PBE gives In₂SbCl (R3̄m) an atomic volume of 31.0 Å3/atom.
PBEsol gives TiNbCN (R3m) an in-plane ρ_0 × λ (⊥ c) of 7.168 10⁻¹⁶ Ω m² and a ρ_0 × λ (∥ c) of 12.58 10⁻¹⁶ Ω m².
r2SCAN+D3(BJ) predicts that Mo₄S₃Se₄Te (Cm) has an E_f of -0.79 eV atom⁻¹.
LDA gives ZnSc₂TiO₆ (R3) an E_f of -3.35 eV atom⁻¹.
PBE gives FeSi-type RuSi (P213) a D_calc of 8.082 g/cm3, a ⟨d_NN⟩ of 2.394 Å, a cell parameter a of 4.735 Å and a mean distance between the ruthenium site and the 13 closest atoms of 2.709 Å. In the lab, it shows a density of 8.25 g/cm³ (FeSi type) and a = 4.701 Å (powder).
SevenNet-0 (machine-learned potential) gives W2Mo (I4/mmm) an E_f of -0.03 eV atom⁻¹.
PBEsol gives GeSi₇C₈ (Cm) a reciprocal of the direction-averaged inverse hole effective mass of 0.718 m_0.
PBE0@PBE gives Zn₂Cd₄SeTe₅ (Pmm2) a calculated band gap of 2.12 eV.